DFT results

MACE-MPA-0 (machine-learned potential) run on PdIr₃SiGe₃ [#6] finished: bulk modulus K = 164 GPa
PBE run on rock-salt HfN [Fm-3m] finished: bulk modulus K = 273 GPa [observed: bulk modulus 306 GPa (rock salt)]
PBEsol run on TaTe₄ [#124] (remark: doubtful: differences from other cells or methods may come from unequal k-meshes, smearings or other settings) finished: bulk modulus K = 39 GPa
PBEsol run on cubic perovskite SrZrO₃ finished: bulk modulus K = 165 GPa [observed: SrZrO3 (Pnma): bulk modulus 157 GPa (powder, quoted from McKnight et al. and Knight and Bull)]
PBE run on ordered Sn₀.₆Ge₀.₄ [#127] finished: bulk modulus K = 46 GPa
PET-MAD-S 1.6 (machine-learned potential) run on ordered In₀.₇₅Ga₀.₂₅Sb [#160] finished: bulk modulus K = 44 GPa
EAM (force field) run on Co3Pt2Ni3 [P4mm] finished: bulk modulus K = 201 GPa
MACE-MPA-0 (machine-learned potential) run on RhCo [#156], P3m1 chemical order, 38% hetero-pairs finished: bulk modulus K = 228 GPa
MACE-MPA-0 (machine-learned potential) run on LaGdO₂Se [#156] finished: bulk modulus K = 100 GPa
PET-OMat-S+D3(BJ) (machine-learned potential) run on Mg6SSe3Te2 [P3m1] finished: bulk modulus K = 46 GPa
MACE-MPA-0 (machine-learned potential) run on MgGa₂N₂ [#166] finished: bulk modulus K = 85 GPa
r2SCAN run on Y₂PN [#123] finished: bulk modulus K = 112 GPa
PET-OMAD-S (machine-learned potential) run on ScTaIn2As2 [F222] finished: bulk modulus K = 108 GPa
MACE-MPA-0 (machine-learned potential) run on PtP₂ [#15] finished: bulk modulus K = 159 GPa
PBE run on GaInAsBi [R3m] finished: bulk modulus K = 42 GPa
PBEsol run on ZnTe [F-43m] finished: bulk modulus K = 51 GPa [observed: bulk modulus 51 GPa (cubic ZnS type, mean cation polyhedral modulus, equals crystal's by symmetry)]
PET-MAD-S 1.6 (machine-learned potential) run on SnH₂ [#225] finished: bulk modulus K = 52 GPa
SevenNet-l3i5 (machine-learned potential) run on Co₃Pb₂S₂ [#166] finished: bulk modulus K = 80 GPa
r2SCAN run on ordered Sn₀.₁₂₅Si₀.₈₇₅ [#215], lattice fixed to that of Si₇Ge finished: bulk modulus K = 112 GPa
MACE-MPA-0 (machine-learned potential) run on SrLi₉Co₂ [#191] finished: bulk modulus K = 13 GPa
PET-OMat-S (machine-learned potential) run on ordered TiSi₀.₇₅Ge₀.₂₅ [#10] finished: bulk modulus K = 122 GPa
PET-OMat-S (machine-learned potential) run on ZnBiS [Pnma] finished: bulk modulus K = 24 GPa
MACE-MPA-0 (machine-learned potential) run on NbIr₆Ge₆ [#191] finished: bulk modulus K = 235 GPa
PBE run on Ga₃As₂Bi [#119] finished: bulk modulus K = 49 GPa